crystal  space group  case  theory  remark  result  measured
PdCo8  I4/mmm  +1% biaxial strain in the (001) plane  GGA-PBEsol  without LO-TO splitting  ω_max(Γ) 280 cm^-1  -
InB3N4  P-43m  -  GFN1-xTB (tight binding)  -  lowest zone-center optical phonon frequency (negative if imaginary) 252.1 cm^-1  -
ruthenium diboride (RuB2)  Pmmn, no. 59  shear strain of +1.5% between the [001] and [100] directions  HISS  -  calculated band gap 0.00 eV  unstrained RuB2 (orthorhombic layered, puckered boron honeycomb, Pmmn): band gap 0 eV (metallic, no gap)
Au2Ag8InSb  C2/m, no. 12  at p = 2.5 GPa  HSE  doubtful  density of electronic states g(E) within roughly 0.4 eV on either side of the Fermi level 0.208 states/eV per atom  -
VSe2  P63mc  -  HSE06+D3(BJ)  -  volume per atom 19.3 A^3/atom  -
cotunnite-type CaH2  Pnma  -  GGA-PBEsol  -  incompressibility 50 GPa  -
Y2H2SeS3  Pm, no. 6  ε_[010] = +1.5%, uniaxial  r2SCAN+D3(BJ)  -  a 5.496 Å; cell length b 4.113 Å; cell length c 7.831 Å; ρ 3.330 g cm⁻³; avg. NN distance rNN 2.049 Å; smallest first-neighbour distance of selenium 2.750 Å  -
Ti3SeO5  P31m, no. 157  -  HSE06+D3  doubtful: two programs disagree under rVV10  lowest zone-center optical phonon frequency (negative if imaginary) 70.33 cm^-1  -